Computed values

compound, space group, case, measured, theory, result
ordered InSe0.5S0.5, -, 2D slab, -, PBE, CBM effective mass 0.21 m0
metallic silver (Ag), No. 225, -, volume = 17.06 Å³/atom (diffraction), EAM (force field), average volume per atom 17.1 Å^3/atom
ordered In0.5Sc0.5N, No. 156, -, -, PBE, shear modulus (VRH average) 48.10 GPa; VRH-averaged elastic modulus E 128.4 GPa; elastic tensor component C11 211.9 GPa; elastic tensor component C12 109.7 GPa; elastic tensor component C13 93.97 GPa
HfNbAs4, Cm, -, -, PBEsol, volumetric mass density 8.571 g cm⁻³; average nearest-neighbour interatomic distance 2.626 Å; unit cell dimension a 9.491 Å; b-axis lattice constant 3.331 Å; unit-cell edge length c 7.996 Å; β (conventional cell) 118.9 °
Hg2Zn2S3Se, Pm, -, -, PBE, average Hg-site bond length (4 nearest neighbors) 2.595 Å
calcite-type zinc(II) carbonate, -, -, -, HSE06@PBE, theoretical band gap E_g 5.67 eV
VTaO4, I-4m2, -, -, LAK, average volume per atom 12.5 Å^3/atom
CsCl-type OsTi, -, -, -, r²SCAN, K_0 268 GPa
ZnSiAsSb, R3m, +1% biaxial strain in the (0001) plane, -, SevenNet-l3i5 (machine-learned potential), strain energy 1.056 meV atom⁻¹; mean in-plane stress (negative in compression) 0.672 GPa
GeS4Sb2, No. 166, -, -, LDA, N(E) within ~0.2 eV of E_F 0.412 states/eV per atom
ordered Ga0.5Sc0.5N, No. 123, -, -, RPBE, theoretical band gap E_g 0.00 eV
Ti, Fm-3m, -, -, PBE, N(E) within ~0.2 eV of E_F 1.629 states/eV per atom; mean carrier speed at the Fermi energy 3.583 10⁵ m/s
Al3N8V3, No. 166, -, -, PET-MAD-S 1.6+D3(BJ) (machine-learned potential), K_0 227 GPa
MoSeTe, No. 187, -, -, optB88-vdW, average volume per atom 24.3 Å^3/atom
ordered W0.75Mo0.25O3, No. 25, -3% uniaxial strain along [001], -, PET-OMat-S (machine-learned potential), average volume per atom 14.0 Å^3/atom
GeNi2PtSi2, No. 25, at 16 GPa, -, r²SCAN, theoretical band gap E_g 0.00 eV